Compound	Space group	Theory	Result	observed
Sn₂Ag	No. 140	r2SCAN	stiffness coefficient c11 88.0 GPa; stiffness coefficient c12 54.2 GPa; stiffness coefficient c13 53.0 GPa; stiffness coefficient c33 83.1 GPa; stiffness coefficient c44 6.3 GPa; stiffness coefficient c66 14.0 GPa	-
Sn₂Ag₃Ge₃P₆	No. 217	r2SCAN	stiffness coefficient c11 102 GPa; stiffness coefficient c12 54.2 GPa; stiffness coefficient c44 49.1 GPa	-
In₂AuIr₂La₅	No. 127	r2SCAN	Fermi-level density of states 0.61 per eV per atom	-
Mo₂Cs₃Cl₉	No. 194	HSE06	highest Mo on-site moment magnitude within atom-centered spheres 1.98 μ_B	-
Al₃TiHf₂	No. 194	r2SCAN	dip position in the reflection spectrum 540 nm; R at the reflectance dip 50 %	-
InLaO₃	No. 167	r2SCAN	atomic volume 14.1 Å³ per atom	InLaO3 (Pnma): volume = 13.97 Å³/atom (295 K, diffraction)
Zr₂PuLi₂Se₆	No. 12	r2SCAN	mean Bader effective charge Q_B of Li 0.91 e; mean Bader effective charge Q_B of Pu 1.62 e; mean Bader effective charge Q_B of Zr 1.98 e; mean Bader effective charge Q_B of Se -1.23 e	-
CaSr₂SbO₆	No. 14	r2SCAN	absolute value of eQV_zz/h at the calcium nucleus 0.992 MHz; highest nuclear quadrupole resonance frequency of calcium 0.201 MHz; principal component of the electric field gradient at the antimony site -1.91 ×10²¹ V/m²; EFG asymmetry parameter η at the Sb site 0.76; absolute value of eQV_zz/h at the antimony nucleus 25.1 MHz; highest nuclear quadrupole resonance frequency of antimony 6.89 MHz	-
Ti₄La₅O₁₅	No. 14	r²SCAN+U	K/μ 2.41; longitudinal wave speed c_L 6.28 km s⁻¹; transverse speed of sound 3.25 km s⁻¹; mean sound speed 3.64 km s⁻¹; Debye temperature 469 K; κ_L,min 1.3 W m⁻¹ K⁻¹	-
RhIr	I41/amd	r2SCAN	absorption cross section per unit volume of a small sphere in water from 400 to 700 nm 6.4 μm²/μm³; absorption cross section per unit volume of a small sphere in water from 700 to 1350 nm 1.6 μm²/μm³	-
Al₂Au₂Ba₃	No. 71	r2SCAN	width of the photon-energy range with hyperbolic dispersion 0.00 eV; mean imaginary dielectric constant ε₂ due to interband transitions at wavelengths of 800 to 2500 nm 30	-
Mg₁₄LaCa	No. 187	r2SCAN	real permittivity ε′ at 633 nm -24; optical dielectric constant (imaginary part, 633 nm) 12	-
TiFe₂Ba₃O₉	No. 164	HSE06	calculated band gap in one spin channel 2.25 eV	-
VFe2Zn	P4/mmm	r2SCAN	interband contribution to ε_2 at 0.5 eV 43; interband contribution to ε_2 at 0.75 eV 42; interband contribution to ε_2 at 1 eV 28; interband contribution to ε_2 at 1.25 eV 39; interband contribution to ε_2 at 1.5 eV 31; interband contribution to ε_2 at 2 eV 34	-
Zn₆Pt₂Rh	No. 12	r2SCAN	principal component of the electric field gradient at the rhodium site 5.91 ×10²¹ V/m²; EFG asymmetry parameter η at the Rh site 0.21	-
TaGaBi₂O₇	No. 74	r²SCAN shifted to the HSE06 gap + spin-orbit coupling	static refractive index n(0) 2.47; clamped-ion dielectric permittivity ε(∞) 6.08; optical constant n at 589 nm 2.61; optical birefringence (λ → ∞) 0.100; refractive-index anisotropy at 589 nm 0.124; V-number 13	-